Simulation summary

fluorite-type CoSi2; the RPA on formation and cohesion (on PBEsol's orbitals) (remark: from ferromagnetic hcp Co); ACFDT-RPA formation energy: -0.34 eV per atom; vs experimental value: formation enthalpy -24.6 kcal/mol (298 K)
tetragonal BaHg3Tl (space group I-4m2); the RPA on formation and cohesion (on PBEsol's orbitals); ACFDT-RPA formation energy: -0.37 eV per atom; RPA atomization energy per atom: 1.35 eV per atom
tetragonal AgBaO2 (space group P4/mmm); the RPA on formation and cohesion (on PBE's orbitals); ACFDT-RPA formation energy: -1.56 eV per atom; RPA atomization energy per atom: 3.89 eV per atom
NaAlSe2 (space group I4/mcm); the RPA on formation and cohesion (on PBEsol's orbitals); ACFDT-RPA formation energy: -1.24 eV per atom; RPA atomization energy per atom: 3.44 eV per atom
rhombohedral In2Li3 (space group R-3m); the RPA on formation and cohesion (on PBEsol's orbitals) (remark: from fcc In); ACFDT-RPA formation energy: -0.32 eV per atom; vs experimental value: formation enthalpy -130.5 kJ/mol, or -0.2705 eV/atom (298 K, solution calorimetry in liquid tin)
La2PtSi2 (space group C2/m); the RPA on formation and cohesion (on PBEsol's orbitals); ACFDT-RPA formation energy: -0.95 eV per atom
orthorhombic SiTcV2 (space group Ama2); the RPA on formation and cohesion (on PBEsol's orbitals); ACFDT-RPA formation energy: -0.57 eV per atom; RPA atomization energy per atom: 5.88 eV per atom
orthorhombic AsCa2F (space group Pmmn); the RPA on formation and cohesion (on PBEsol's orbitals) (remark: from grey As); ACFDT-RPA formation energy: -2.30 eV per atom